DFT results

| compound | symmetry | system | functional | remark | result | lab value |
|---|---|---|---|---|---|---|
| La2Sc2Bi2P | I4/mmm | As substituting for Bi, 1 in 10 | PBEsol | - | density of electronic states g(E) within roughly 0.4 eV on either side of the Fermi level 0.879 states/eV per atom | - |
| PdSn | P6<sub>3</sub>/mmc | (10-10) facet, 7.1 Å film | optB88-vdW | doubtful: it includes the strain energy of another functional's geometry | surface energy per unit area 0.99 J m-2 | - |
| HgZn<sub>3</sub>STe<sub>3</sub> | P3m1 | (11-20) facet, 10.6 Å film | HSE12s | - | theoretical E<sub>g</sub> 1.94 eV | - |
| InSbSTe<sub>2</sub> | P1 | neutral In-site vacancy (site 2 of 2), 30-atom cell, from the pure elements | PET-OMat-S+D3(BJ) (machine-learned potential) | - | defect formation enthalpy ΔH<sub>f</sub> 1.87 eV | - |
| Ta | Im-3m | (001) surface, 11.5 Å film | HSEsol | - | theoretical E<sub>g</sub> 0.00 eV | bulk Ta (Im-3m): band gap = 0 eV (a metal, no gap) |
| Fe3Co2Ni | P4mm | (110) surface, 3.5 Å film | HSE06 | - | net magnetization 2.37 μB per atom | - |
| Sc<sub>2</sub>PBi | P6<sub>3</sub>/mmc | Sn at the Bi position, 1 in 8 | vdW-DF2 | doubtful: it includes the strain energy of another functional's geometry | substitution energy 0.36 eV | - |
| FrLiHgSe<sub>2</sub> | I-4m2 | (100) facet, 4.4 Å film | HSE06 | - | electron affinity χ 2.81 eV | - |
| sodium trithiophosphate | Cmc2<sub>1</sub> | neutral P self-interstitial, 32-atom cell | HSE06 | - | theoretical largest spacing between adjacent energy levels near the Fermi level 1.846 eV; theoretical energy gap between occupied and unoccupied states 1.846 eV; net spin magnetic moment per cell 1 Bohr magnetons; max. atomic spin moment m<sub>s</sub> 0.250 Bohr magnetons | - |
| Zr<sub>8</sub>C<sub>3</sub>N<sub>5</sub> | Cm | neutral Zr-site vacancy (site 3 of 8), 48-atom cell | LDA | - | density of electronic states g(E) within roughly 0.4 eV on either side of the Fermi level 0.224 states/eV per atom | - |
| Sc<sub>2</sub>AlN<sub>3</sub> | P2<sub>1</sub>/m | (100) facet, 10.6 Å film | r2SCAN+D3(BJ) | - | workfunction 3.57 eV | - |
| manganese mononitride | I4/mmm | Au at the Mn position, 1 in 16 | PBEsol+DMFT | - | largest long-lived d-shell local moment in the paramagnetic state 3.566 Bohr magnetons; highest instantaneous on-site magnetic moment of the d electrons 3.765 Bohr magnetons | - |
| rhombohedral BaSrSe2O6 | R-3 | antimony replacing selenium (Sb_Se), on 1 of 8 sublattice sites | r2SCAN | doubtful: the result may have an error that comes from the set-up or the analysis | max. atomic spin moment m<sub>s</sub> 0.156 Bohr magnetons | - |
| GaAl<sub>2</sub>B<sub>2</sub>P<sub>4</sub>N | Imm2 | - | HSE06 | - | theoretical E<sub>g</sub> 1.14 eV | - |
| Fe<sub>2</sub>CoGa | P4/mmm | Ru at the Co position, 1 in 8 | PBEsol | - | density of electronic states g(E) within roughly 0.4 eV on either side of the Fermi level 0.831 states/eV per atom; spin polarization near the Fermi level -49.81 %; net spin magnetic moment per cell 48.48 Bohr magnetons; max. atomic spin moment m<sub>s</sub> 2.491 Bohr magnetons | - |
| Ti<sub>2</sub>Ge | P4/nmm | - | PBEsol | - | density of electronic states g(E) within roughly 0.4 eV on either side of the Fermi level 0.880 states/eV per atom | - |